[GGA-PBEsol] rhombohedral KYS₂ (No. 166), +2% isotropic strain within the (11-20) plane: volume per atom = 25.8 A^3/atom [measured: unstrained KYS2 (R-3m): volume = 25.54 Å³/atom (293 K, diffraction)]
[GFN1-xTB (tight binding)] tetragonal Ge₃Si₂C (No. 119), -1% isotropic strain within the (001) plane: density of states within about 0.2 eV of the Fermi energy = 0.052 states/eV per atom, energy relative to the unstrained structure = 1.847 meV/atom, mean biaxial stress (tension positive) = -1.460 GPa
[r2SCAN+D3(BJ)] monoclinic In₂Ga₂Te₃Se₃ (No. 8): formation enthalpy = -0.51 eV atom⁻¹
[HISS] AlB2-type ZrB2 (P6/mmm): volume per atom = 10.1 A^3/atom [measured: volume = 10.18 Å³/atom (diffraction)]
[MACE-MPA-0 (machine-learned potential)] tetragonal Y₂CuZnAs₂O₂ (No. 115), +0.8% isotropic strain within the (110) plane (remark: without LO-TO splitting): ω_max(Γ) = 474 1/cm
[GGA-PBEsol] rhombohedral ZnIn₂TiO₆ (No. 146), -4.5% strain along the [0001] axis, no transverse cell relaxation: computed band-gap energy = 2.26 eV
[HSE06 hybrid DFT] AlAgZn (P-6m2) (remark: without LO-TO splitting): ω_max(Γ) = 164 1/cm
[r2SCAN meta-GGA] hexagonal TiS (No. 194), -1.2% [1-100] uniaxial strain: mean transverse strain ε_trans = 0.367 %